Simulation summary

1. BiSbSe2Te [R3m]: PBE+D3(BJ) elastic constant C13 26.32 GPa, elastic constant C33 47.80 GPa, elastic constant C44 33.16 GPa, Poisson's ratio (Hill average) 0.243
2. CaH2O2 [#164]: LDA elastic constant C13 20.90 GPa, elastic constant C33 70.99 GPa, elastic constant C44 14.27 GPa, Poisson's ratio (Hill average) 0.284; vs measured: C13 = 8.4 GPa (portlandite, single crystal, Brillouin spectroscopy), C33 = 32.6 GPa (portlandite), C44 = 12 GPa (portlandite, single crystal, Brillouin spectroscopy), Poisson's ratio = 0.23 (single crystal, Brillouin scattering)
3. B4N3P [#187]: PBE+D3(BJ) elastic constant C13 -0.82 GPa, elastic constant C33 27.32 GPa, elastic constant C44 6.88 GPa
4. InS [#187]: PBE+D3(BJ) elastic constant C13 13.57 GPa, elastic constant C33 34.16 GPa, elastic constant C44 11.09 GPa, Poisson's ratio (Hill average) 0.264
5. Ge3Si7 [#160]: GFN1-xTB (tight binding) elastic constant C13 45.24 GPa, elastic constant C33 152.9 GPa, elastic constant C44 37.90 GPa, Poisson's ratio (Hill average) 0.275, Vickers hardness (empirical estimate) 6.499 GPa, longitudinal speed of sound in a polycrystal 6.748 km/s
6. SnSi4C5 [#156]: PBE elastic constant C13 54.47 GPa, elastic constant C33 476.3 GPa, elastic constant C44 121.8 GPa
7. B2NP [P3m1]: PBE elastic constant C13 55.29 GPa, elastic constant C33 643.8 GPa, elastic constant C44 166.6 GPa
8. Mg3SeTe2 [P-3m1]: PBEsol elastic constant C13 32.19 GPa, elastic constant C33 98.88 GPa, elastic constant C44 37.34 GPa